Simulation summary

Q: What does the study of a defect (r²SCAN, against HSE06's band edges) give for nickel in an interstitial position (Ni(i)) in Cu2ZnGeTe4 (space group I-4, No. 82)?
A: The defect formation energy E_f (E_F at midgap, most favorable chemical potentials) is 1.58 eV and the formation energy of the interstitial with the Fermi level at midgap, referenced to the pure element is 1.09 eV.

Task: estimate the r²SCAN result for the NiIrSi(013) surface (space group Pnma, No. 62) (treated as non-magnetic).
Answer: WF 5.1 eV

Experimentally, InVO4 (Cmcm) has a volume of 13.53 Å³/atom (diffraction).
Task: estimate the r²SCAN+rVV10 result for InVO4 (space group Cmcm, No. 63).
Answer: V/N 13 Å3/atom

Task: estimate the r²SCAN result for HfZrC (space group Imma, No. 74).
Answer: V/N 17 Å3/atom

Task: estimate the r²SCAN+rVV10 result for Na2HfS3 (space group C2/m, No. 12).
Answer: density ρ 4.38 g/cc, formation energy with respect to competing phases -190 meV per atom and cohesive energy per atom 4.77 eV per atom

Q: What does r²SCAN give for MgBeSi2P4 (space group I-4, No. 82)?
A: The shear modulus μ is 52 GPa and the elastic modulus is 130 GPa.

Q: What does r²SCAN+rVV10 give for Sc4Ir7Ga6 (space group Im-3m, No. 229)?
A: The V/N is 16 Å3/atom.

Q: What does r²SCAN give for Y2Ni2Ga (space group Immm, No. 71)?
A: The total magnetic moment per atom is 0.0 μ_B/atom.

Experimentally, BeSe (F-43m) has a smallest direct gap of 5.5 eV (zincblende, direct gap at zone centre) and a density of 4.315 g/cm³ (sphalerite).
Task: estimate the HSE result for zinc-blende BeSe (space group F-43m, No. 216).
Answer: calculated smallest direct gap 5.43 eV, density ρ 4.28 g/cc and formation energy with respect to competing phases -939 meV per atom

Q: What does r²SCANh give for ordered MgSn0.5Ge0.5As0.0625P1.9375 (space group P1, No. 1)?
A: The formation energy per atom is -0.4 eV per atom.

Q: What does HSE give for Cu2ZnGeSe2S2 (space group Pmn2_1, No. 31)?
A: The V/N is 21 Å3/atom.

Task: estimate the r²SCAN+rVV10 result for the half-Heusler YNiBi(310) surface (treated as non-magnetic).
Answer: γ_surf 1.5 J/m²